formula  space group  case  functional  remark  result  lab value
ZnTe  F-43m  -  HSEsol  -  cell parameter a 6.074 Å  a = 6.104 Å (sphalerite)
CeSn₃  Pm-3m, No. 221  -  vdW-DF-cx  -  m_spin(Ce) 0.48 Bohr magnetons  -
Mg3Al2Si3O12  Ia-3d  -  rev-vdW-DF2  -  elastic stiffness c33 282 GPa; elastic stiffness c44 86.0 GPa; elastic stiffness c66 86.0 GPa  C44 92 GPa (pyrope, single crystal, 298 K, adiabatic)
α-niobium dioxide  I4₁/a, No. 88  using the r²SCAN-relaxed structure  r²SCAN with independent particles and G0W0's gap  -  electronic part of the relative permittivity (ε_el) 8.83  electronic permittivity 7.4 (low-temperature tetragonal, along c, 298 K, IR reflectance oscillator fit)
cubic nickel(II) oxide  -  -  DFT-r2SCAN  -  cohesive energy E_coh 4.90 eV/atom  cohesive energy 915 kJ/mol (heats of formation)
TmPO4  I41/amd  -  DFT-PBE  -  E_form -3.04 eV/atom  formation enthalpy -1965 kJ/mol (powder, 298.15 K, oxide-melt solution calorimetry)
Sm₂Mn₃Sb₄S₁₂  C2/m, No. 12  using the r²SCAN-relaxed structure  PBE0  4f levels left out  calculated smallest valence-to-conduction band separation at the same k-point 2.67 eV  optical gap 1.5 eV
γ-lithium aluminum oxide  -  -  HSE06+D3  -  Debye temperature θ_D 683 K  LiAlO2 (phase not stated): Debye temperature 676 K (calorimetric, low-temperature heat capacity)